First-principles data

| Compound | Space group | System | Theory | Remark | Result | experiment |
|---|---|---|---|---|---|---|
| WHf3Se8 | Pmm2 | - | PBE+D3(BJ) | - | average volume per atom 22.9 Å^3/atom | - |
| rhombohedral Cd2NF | R-3m | - | DFT (LDA) | - | density of states within about 0.2 eV of the Fermi energy 0.166 states/eV per atom; average Fermi velocity 2.473 10⁵ m/s | - |
| trigonal In3AlN4 | P3m1 | neutral In vacancy (V_In) (site 1 of 3), periodic cell with 32 atoms | DFT (PBE) | - | average outward displacement of the defect's nearest neighbors 0.194 Å; displacement d_max of the most displaced host atom 0.348 Å | - |
| monoclinic SiGe5N8 | Pm | - | mBJ | - | computed largest gap near EF 3.976 eV; computed energy separation between the highest filled and lowest empty states 3.976 eV | - |
| monoclinic Ba2BiTaO6 | Pm | - | rev-vdW-DF2 | - | computed largest gap near EF 2.108 eV; computed energy separation between the highest filled and lowest empty states 2.108 eV | Ba2BiTaO6 (R-3): band gap 3.2 eV (film, 40 nm, optical absorption) |
| trigonal Mg2CdZnTe4 | P3m1 | - | mBJ | - | computed largest gap near EF 2.234 eV; computed energy separation between the highest filled and lowest empty states 2.234 eV | - |
| rhombohedral BiSbSe3 | R3m | - | DFT (LDA) | - | computed energy separation between the highest filled and lowest empty states 0.135 eV | - |
| LiAuI4 | P21/c | sheet, 1 layer | PBEsol+D3 | - | computed band gap Eg 0.77 eV | - |
| TaC | - | (001) slab, ≈9 Å thick, Ta → Ti substitution at the outermost Ta sites | DFT (PBEsol) | - | density of states within about 0.2 eV of the Fermi energy 0.268 states/eV per atom | - |
| CdCl2-type CoCl2 | R-3m | sheet, 3 layers | r2SCAN+rVV10 | - | IP 6.90 eV | - |
| bütschliite K2CaC2O6 | - | Ba incorporated on the K sublattice (Ba_K), 1 out of 8 | DFT (PBEsol) | doubtful: it includes the strain energy of another functional's geometry | substitution energy 0.85 eV | - |
| SnSb2Te4 | - | isolated sheet | SCAN | - | IP 4.90 eV | - |
| trigonal FeCoPt | P3m1 | (11-20) facet, 4.0 Å slab | DFT (PBEsol) | - | total magnetic moment per atom 1.71 μB per atom | - |
| rhombohedral Sn4S7Se | R3m | neutral F interstitial (F_i), relative to the pure elements, supercell of 24 atoms | PET-MAD-S 1.6 (machine-learned potential) | - | formation energy E_f -1.48 eV | - |
| orthorhombic HfVO4 | Cmmm | (010) facet, 6.7 Å slab | revPBE | doubtful: it includes the strain energy of another functional's geometry | γ_surf 0.32 J m-2 | - |
| wurtzite GaP | - | (10-10) facet, 6.6 Å slab | DFT (PBE) | - | IP 5.31 eV | GaP (F-43m): ionisation energy 5.83 eV (photothreshold) |
| Ga6Te3Se2S | - | isolated sheet | HSE06@PBE | - | computed band gap Eg 1.83 eV | - |
| orthorhombic WMoTe4 | Pmma | isolated sheet, layer count 2 | DFT (PBEsol) | - | IP 4.80 eV | - |
| monoclinic MgCdZn4O6 | Cm | neutral O self-interstitial (O_i), periodic cell with 24 atoms | DFT (PBEsol) | - | displacement d_max of the most displaced host atom 0.845 Å | - |
| rhombohedral Be2Co4GaGe | R-3m | - | PET-OMat-S (machine-learned potential) | - | formation energy from the elements -0.32 eV per atom | - |
| monoclinic Sn4Se5S3 | Cm | neutral Se vacancy (V_Se) (site 1 of 3), periodic cell with 24 atoms | HSE06@PBE | - | computed largest gap near EF 0.745 eV; computed energy separation between the highest filled and lowest empty states 0.745 eV | - |
| ferroelectric orthorhombic HfO2 | - | (010) facet, 5.1 Å slab | DFT (PBE) | - | IP 7.19 eV | - |
| TaMoN2 | P-6 | - | DFT (PBEsol) | - | density of states within about 0.4 eV of the Fermi energy 0.496 states/eV per atom | - |
| CuPt-ordered Ga2PAs | R3m | - | PBEsol0 | - | computed band gap Eg 2.10 eV | GaP0.5As0.5 (alloy, F-43m): band gap 2.05 eV |
| cubic CsRbLiInCl6 | F-43m | - | DFT (LDA) | doubtful: it includes the strain energy of another functional's geometry | formation energy from the elements -1.85 eV per atom | - |
| hexagonal WPdGe | P-62m | - | DFT (LDA) | - | formation energy from the elements 0.03 eV per atom | - |
| CsRbCd2F6 | Fm-3m | - | revPBE+D3 | doubtful | reciprocal of the direction-averaged inverse hole effective mass 1.070 mₑ | - |
| tetragonal SbVO4 | I-4m2 | - | DFT (PBEsol) | not the ground state; doubtful | maximum local spin moment 1.331 μ_B | - |
| CoAl | R-3m | (10-10) surface, 4.6 Å film | DFT (r2SCAN) | doubtful | E_vac − EF 4.26 eV | - |
| Hf2SSe3 | Pm | - | rev-vdW-DF2 | - | average volume per atom 24.2 Å^3/atom | - |
| rock-salt PbTe | Fm-3m | (110) facet, 18.2 Å slab | DFT (LDA) | - | computed band gap Eg 0.59 eV | bulk PbTe (rock salt, Fm-3m): band gap 0.32 eV (300 K, earlier experiment) |
| tetragonal Li2BrCl | P4/mmm | - | DFT (PBE) | - | computed band gap Eg 5.46 eV | - |